DFT results

HSE06 run on ordered InSe0.75S0.25 (R3m) finished: calculated minimum direct energy gap = 1.28 eV
HSE06 run on HgIn4P4S (R3m) finished: calculated minimum direct energy gap = 1.17 eV, bandgap calculated with spin–orbit coupling (SOC) = 1.13 eV
r²SCAN run on NaNi3O6 (C2/m) finished: calculated minimum direct energy gap = 0.70 eV
HSE06 run on KLi2As (Pmmn) finished: calculated minimum direct energy gap = 1.37 eV
HSE06 run on MoTeSe (P-3m1) finished: calculated minimum direct energy gap = 1.63 eV
HSE06 run on inverse spinel zinc orthostannate (Imma) finished: calculated minimum direct energy gap = 2.86 eV, bandgap calculated with spin–orbit coupling (SOC) = 2.86 eV, ρ = 6.39 g/cm³, energy above the convex hull of competing phases = 19 meV/atom; vs measured: Zn2SnO4 (spinel, Fd-3m): density = 6.393 g/cm³ (X-ray density)
HSE06 run on Gd2O2Te (I4/mmm) finished: calculated minimum direct energy gap = 3.00 eV, bandgap calculated with spin–orbit coupling (SOC) = 1.96 eV
HSE06 run on LiCu2TaSe4 (P-42m) finished: calculated minimum direct energy gap = 2.82 eV, bandgap calculated with spin–orbit coupling (SOC) = 2.42 eV, ρ = 5.06 g/cm³, energy above the convex hull of competing phases = -1 meV/atom
HSE06 run on Zr3TiO8 (Fmm2), no spin finished: calculated minimum direct energy gap = 5.22 eV, ρ = 5.67 g/cm³
HSE06 run on CdGa4Sb4S (R3m) finished: calculated minimum direct energy gap = 0.58 eV
HSE06 run on BiSbTeSe2 (R3m) finished: calculated minimum direct energy gap = 0.73 eV; vs measured: BiSbTeSe2 (tetradymite solid solution, R-3m): band gap = 0.3 eV (77 K, scanning tunneling spectroscopy)
HSE06 run on CuCdAuSiSe4 (I-4) finished: calculated minimum direct energy gap = 0.99 eV
HSE06 run on Y3GaO6 (Cmc2_1) finished: calculated minimum direct energy gap = 5.57 eV; vs measured: band gap = 5.49 eV (powder, UV-visible absorption)
HSEsol run on orthorhombic TmGaO3 (remark: 4f levels left out) finished: calculated minimum direct energy gap = 6.05 eV
r²SCANh run on Cu3MgFe2O8 (C2/m) finished: calculated minimum direct energy gap = 0.84 eV, ρ = 5.36 g/cm³, energy above the convex hull of competing phases = 39 meV/atom
HSE06 run on tetragonal lithium amide finished: calculated minimum direct energy gap = 5.14 eV